compound; space group; system; measured; functional; remark; result
La2In3N5; Cmc21; -; -; r2SCAN; -; calculated band gap 1.33 eV
NiHf2GeTe5; R-3m; -; -; r2SCAN+rVV10; the magnetic order is undecided; "largest atomic moment 0.16 μB; magnetisation 0.01 T; size of the spin polarisation at Fermi level 0.00 %; lead of parallel spins over the best other order 0.0 meV per magnetic atom"
NaMg5Ni2O8; C2/m; -; -; r2SCAN+U; -; "shear modulus 111 GPa; Young's modulus 273 GPa"
triclinic Au2WSiTe5; P-1; -; -; r2SCAN+rVV10; -; "density 8.37 g/cm³; energy above competing phases 82 meV/atom; cohesive energy 3.75 eV/atom; states at Fermi level 0.19 per eV per atom"
monoclinic neodymium disulfide (NdS2); P21/c; -; NdS2 (phase not stated): formation enthalpy = -2.006 eV/atom (298 K); r2SCAN+rVV10; -; formation energy -2.07 eV per atom
Pt2CuIn; I4/mmm; -; -; r2SCAN; -; "shear modulus 60.4 GPa; Young's modulus 164 GPa"
monoclinic NiHfS3; C2/m; -; -; r2SCAN+rVV10; -; volume 20.1 Å³ per atom
orthorhombic Cs4(CN)Br3(211) surface; Aem2; -; -; r2SCAN; -; surface energy 0.16 J/m²
trigonal HfRu5Cu2; P3; treated as non-magnetic; -; r2SCAN; -; volume 14.2 Å³ per atom
HfMoO4; C2/m; -; -; r2SCAN+U; -; "shear modulus 101 GPa; Young's modulus 264 GPa"
SrB2O3(OH)2; P21; -; -; r2SCAN+rVV10; -; "shear modulus 42 GPa; Young's modulus 110 GPa"
orthorhombic CuMnTeO6; Pna21; -; -; r2SCAN+U; -; "largest atomic moment 2.60 μB; magnetisation 0.00 T; lead of parallel spins over the best other order -5 meV per magnetic atom"
trigonal Y5N4; P-3m1; -; -; r2SCAN; the magnetic order is undecided; "largest atomic moment 0.10 μB; magnetisation 0.02 T"
monoclinic Y4Rh7Ge6; C2/m; -; -; r2SCAN; -; net magnetic moment 0.00 μB per atom
orthorhombic Y2TiO3(O2)2; Immm; -; -; r2SCAN+rVV10; -; net magnetic moment 0.00 μB per atom
monoclinic FeGeTe; C2/m; -; -; r2SCAN; -; calculated band gap 0.00 eV
orthorhombic lithium iron nitride (Li3FeN2); Cmce; -; -; HSE06; -; calculated least direct gap 3.07 eV
W4Ge3; I4/mmm; -; -; r2SCAN; -; volume 15.2 Å³ per atom
triclinic YPd4Au7; P-1; -; -; r2SCAN; -; "shear modulus 35 GPa; Young's modulus 97 GPa"
monoclinic ferric titanate (Fe2TiO5); C2; -; Fe2TiO5 (C2/c): volume = 10.43 Å³/atom (diffraction); r2SCAN+U; -; volume 10.3 Å³ per atom
orthorhombic Ti3Ru2Ir3Si2O20; Cmmm; -; -; r2SCAN+U; the magnetic order is undecided; "largest atomic moment 0.86 μB; magnetisation 0.09 T; size of the spin polarisation at Fermi level 18 %; lead of parallel spins over the best other order 0.0 meV per magnetic atom"
cubic Mo7N24; Im-3m; -; -; r2SCAN; -; volume 17.8 Å³ per atom
tetragonal MnCo3Ga4; I4/mmm; -; -; r2SCAN; -; calculated band gap 0.00 eV
trigonal Sc2Rh3In; P-3m1; -; -; PBEsol+DMFT at 600 K with a fixed double counting, paramagnetic; -; "paramagnet's gap by DMFT 0.0 eV; mass enhancement by DMFT 1.06; electronic heat capacity coefficient γ by DMFT, per formula unit 2.9 mJ/(mol K²); largest instantaneous local moment along one axis by DMFT 1.18 μB; paramagnet's largest lasting local moment along one axis by DMFT 0.04 μB"